Simulation summary

rock-salt NaCl in Fm-3m, #225, (110) plane strained biaxially by +0.8% | DFT (r2SCAN) | mean atomic volume: 22.0 Å³/atom [expt.: unstrained NaCl (Fm-3m): volume 22.19 Å³/atom (diffraction)]
monoclinic C2HfNbTa in C2, #5 | DFT (r2SCAN) | density ρ: 11.48 g/cc | average nearest-neighbor distance ⟨d_NN⟩: 2.201 Å | mean interatomic distance between niobium and its 4 nearest neighbouring atoms: 2.185 Å | mean interatomic distance between tantalum and its 4 nearest neighbouring atoms: 2.179 Å